WO2, (110) slab, t ≈ 10 Å, outermost O atoms replaced with Se by DFT (LDA) => E_vac − EF 4.68 eV
Al6Te3SeS2, 2D sheet by DFT (r2SCAN) => average in-plane Young's modulus of the sheet 70.99 N/m
Fe2CoNi in Pmmm, (110) surface plane, film thickness 3.9 Å by DFT (LDA) => N(E) within ~0.2 eV of EF 1.055 states/eV per atom, spin polarisation in the vicinity of the Fermi level -49.81 %, largest on-site spin moment 2.589 μB
MgMnN2 in I-42d, (110) surface plane, film thickness 8.0 Å by RPBE (remark: doubtful) => E_vac − EF 3.52 eV
Zr2AlN MAX phase, (10-10) surface plane, film thickness 11.2 Å by DFT-PBEsol => E_surf 2.40 J m⁻²
CoFe in Cmmm by DFT-PBEsol => unit-cell edge length a 2.783 Å, b lattice parameter 3.984 Å, c 3.944 Å
IrO2, neutral O vacancy in a sheet, 36 atoms per supercell by hybrid DFT (HSE06) => calculated energy gap between occupied and unoccupied states 0.000 eV
ordered Mg0.2Cd0.8S0.2Te0.8 in Cm, neutral Te vacancy (site 2 of 4), 30 atoms per supercell by DFT-PBE => average displacement of first-nearest-neighbor atoms away from the defect site -0.106 Å, max. displacement of host atoms 0.853 Å
rutile (TiO2), (100) surface plane, film thickness 4.6 Å by r²SCAN+rVV10 => calculated bandgap energy 3.63 eV [measured: bulk TiO2 (rutile, P42/mnm): band gap = 3.03 eV]
PbSnSSe in R3m by DFT-PBE => average volume per atom 27.5 Å³/atom
fcc Ir in Fm-3m, neutral Ir self-interstitial, 27-atom supercell, referenced to the pure elements by GFN1-xTB (tight binding) => E_f 4.92 eV
ordered InSe0.5S0.5 in R3m, 2D sheet, 1-layer-thick film by r²SCAN+rVV10 (remark: doubtful) => ionization potential 6.43 eV
TaWN2 in P-6m2, (11-20) surface, 4.3 Å film by DFT-PBE (remark: doubtful: it includes the strain energy of another functional's geometry) => E_surf 2.64 J m⁻²
Cu2As in P4/nmm, (001) surface plane, film thickness 11.9 Å by DFT-PBE => calculated bandgap energy 0.00 eV
HfPtSe2Te2, neutral Te vacancy (next to 1 Hf and 2 Pt) in a sheet, 36 atoms per supercell by r²SCAN+D3(BJ)-ATM => N(E) within ~0.4 eV of EF 0.206 states/eV per atom
willemite-II Si3N4, Ga-for-Si substitution, 1 out of 12 by DFT (LDA) => largest on-site spin moment 0.068 μB
WGeSi in Cmcm, (001) surface plane, film thickness 6.9 Å by DFT-PBEsol => E_surf 2.17 J m⁻²
MgMn6AlGa2As3 in P-6m2 by DFT-PBE => N(E) within ~0.4 eV of EF 0.615 states/eV per atom, spin polarisation in the vicinity of the Fermi level -12.10 %, largest on-site spin moment 2.190 μB, energy of mixing ΔE_mix (reference states: MgMn6Ga3As3 and MgMn6Al3As3, both in space group P-6m2) 2.774 meV/atom
D03 Mn3Si, neutral Mn vacancy (next to 8 Mn), 32 atoms per supercell by DFT-PBE (remark: doubtful: the cells may be in different spin or electronic states, so their differences needn't come from the stated change) => N(E) within ~0.4 eV of EF 0.823 states/eV per atom, spin polarisation in the vicinity of the Fermi level 11.77 %, M_tot per cell 25.56 μB, largest on-site spin moment 2.239 μB
TaNbC2 in R-3m, (10-10) surface, 4.6 Å film by DFT-PBE => N(E) within ~0.2 eV of EF 0.484 states/eV per atom
Cd2HgS3 in P3m1, Zn-for-Hg substitution (site 2 of 2), 1 out of 6 by HSE06@PBE => calculated largest spacing between adjacent energy levels near the Fermi level 1.479 eV, calculated energy gap between occupied and unoccupied states 1.479 eV
CoCu in P-6m2 by DFT-PBEsol (remark: without LO-TO splitting) => ω_max(Γ) 279 cm^-1
ordered ScIn0.5Al0.5O3 in R3 by DFT-PBEsol => calculated largest spacing between adjacent energy levels near the Fermi level 3.938 eV, calculated energy gap between occupied and unoccupied states 3.938 eV
MoReS2Se2 in Cm, 2D sheet, 2-layer by PBE+D3(BJ) => cleavage energy 0.63 J m⁻²
ordered Cd0.25Zn0.75S, (11-20) slab, thickness t ≈ 8 Å (ordered-cell indices) by DFT-PBE => unit-cell edge length a 6.793 Å, b lattice parameter 12.94 Å, ⟨dNN⟩ 2.323 Å, thickness between the outermost atoms 6.736 Å
ordered InSb0.75As0.25 in P-43m by DFT (r2SCAN) => energy of mixing ΔE_mix (reference states: InAs and InSb, both in space group F-43m) 17.28 meV/atom
BN in F-43m, (110) surface, 11.5 Å film by DFT-PBE => electron affinity (EA) 4.19 eV [measured: BN (cubic, F-43m): electron affinity = -0.3 eV]
Hf2ZrSe6 in P-3m1, neutral Zr vacancy, 36-atom supercell, referenced to the pure elements by MACE-MPA-0+D3(BJ) (machine-learned potential) => E_f 7.42 eV
Hf3TaS3Se5 in Pm, 2D sheet, 1-layer-thick film by PBE+D3(BJ) => ⟨dNN⟩ 2.564 Å, thickness between the outermost atoms 3.319 Å, unit-cell edge length a 3.608 Å, b lattice parameter 12.51 Å
AuGa, (001) slab, t ≈ 13 Å, outermost Ga atoms replaced with Zn by DFT-PBEsol => E_vac − EF 4.31 eV
VWCo2Si2 in Pmc21, (010) surface plane, film thickness 6.8 Å by DFT-PBEsol => ⟨dNN⟩ 2.316 Å, distance between the top and bottom atomic planes of the slab 5.542 Å, min. internuclear distance 2.212 Å
Sc2AlN3 in P-3m1, neutral Al vacancy, 48 atoms per supercell by DFT (r2SCAN) (remark: doubtful: the moment doesn't fit the electron count, so bands are partly filled on this k-mesh) => M_tot per cell 2.687 μB, largest on-site spin moment 0.274 μB